Calculated properties

SOGGA run on tetragonal TaRuCoGa in P-42m, No. 111 (remark: doubtful: it includes the strain energy of another functional's geometry) finished: configurational energy (F-43m ordering taken as zero) = -22.65 meV atom⁻¹
r2SCAN-L run on CdI2-type SiS2, under 8 GPa pressure finished: directional harmonic mean hole mass ⟨1/m_h*⟩⁻¹ = 0.519 mₑ
DFT (PBEsol) run on CrPt2Ga in P4/mmm finished: mean atomic volume = 14.4 Å^3/atom
DFT (r2SCAN) run on TaPd3 in Pmmn finished: bulk modulus = 226 GPa
r2SCAN+D3(BJ)-ATM+SOC run on Sc4SnBiTe2 in P2/m (remark: doubtful: it includes the strain energy of another functional's geometry) finished: E_form = -1.09 eV atom⁻¹
DFT (r2SCAN) run on tetragonal Sr4WSnO8 in P4/mmm, No. 123 finished: E_form = -2.68 eV atom⁻¹
GW (G0W0 from HSE06) run on KYHfTiO6 in F-43m, at 2 GPa finished: calculated minimum vertical band gap = 4.339 eV
hybrid DFT (HSE06) run on monoclinic Pd2TeSeO6 in Cm, No. 8, under uniaxial strain of +2% in the [010] direction, other dimensions fixed finished: electron band mass = 0.85 mₑ
DFT (r2SCAN) run on LaNi in Cmcm, -2% biaxial strain in the (001) plane finished: cell parameter a = 3.746 Å, b-axis length = 10.78 Å, cell parameter along the c axis = 4.436 Å, volumetric mass density = 7.323 g cm⁻³, mean NN distance = 2.830 Å, shortest La nearest-neighbour distance = 2.921 Å [experiment: LaNi (Cmcm): a = 3.907, b = 10.81, c = 4.396 Å (on the paper's own axes)]
r2SCAN+rVV10 run on beta-tetrathiafulvalene (C6H4S4) (remark: doubtful) finished: electron band mass = 2.70 mₑ
PBEsol+SOC run on cubic Zn6GeO8 in Fm-3m, No. 225, under 6 GPa pressure finished: mean density of states in a window of roughly ±0.4 eV centred on E_F = 0.216 states/eV per atom
r2SCAN+rVV10 run on L10 TiRh, biaxial ε_∥ = -1%, (001) plane finished: mean density of states in a window of roughly ±0.2 eV centred on E_F = 1.111 states/eV per atom, average v_F = 3.843 10⁵ m/s, E_strain = 1.875 meV atom⁻¹, average of the two in-plane principal stresses (tension taken as positive) = -2.382 GPa